NaCo2(SeO4)2(OH)2 in P-1 / r2SCAN+U / max. atomic moment: 2.60 μB / magnetization: 0.00 T / lowest energy among non-FM spin configurations, referenced to FM: -13 meV per magnetic atom
Ti2FeRbO6 in #63 / r²SCAN / max. atomic moment: 3.78 μB / magnetization: 0.00 T / lowest energy among non-FM spin configurations, referenced to FM: -137 meV per magnetic atom
K2NiF4-type FeSr2O4 / r²SCAN (remark: the magnetic order is undecided) / max. atomic moment: 3.10 μB / magnetization: 0.48 T / magnitude of the spin polarization at the Fermi level: 32 % / lowest energy among non-FM spin configurations, referenced to FM: 1 meV per magnetic atom; vs lab value: ordered moment 3.5 μB (for Fe, the largest in a cycloid that falls to 1.9 μB, at 1.8 K, by neutron diffraction, on a powder)
MoVLiF6 in #102 / r2SCAN+rVV10 / max. atomic moment: 2.02 μB / magnetization: 0.00 T / lowest energy among non-FM spin configurations, referenced to FM: -31 meV per magnetic atom
FeLiF3 in #36 / r²SCAN / max. atomic moment: 3.38 μB / magnetization: 0.00 T / lowest energy among non-FM spin configurations, referenced to FM: -18 meV per magnetic atom
Pt5CoGe in #123 / GGA-PBE / max. atomic moment: 2.22 μB / magnetization: 0.00 T / magnitude of the spin polarization at the Fermi level: 0.0 % / lowest energy among non-FM spin configurations, referenced to FM: -51 meV per magnetic atom
α-MnAs in P63/mmc / r²SCAN / max. atomic moment: 3.73 μB / magnetization: 1.23 T / magnitude of the spin polarization at the Fermi level: 7 % / lowest energy among non-FM spin configurations, referenced to FM: 58 meV per magnetic atom; vs lab value: ordered moment 3.3 μB (for Mn, 4 K, neutron diffraction), saturation magnetisation 1.09 T (extrapolated to 0 K)
VKRb2Cl5 in #123 / r2SCAN+rVV10 / max. atomic moment: 2.41 μB / magnetization: 0.00 T / lowest energy among non-FM spin configurations, referenced to FM: -60 meV per magnetic atom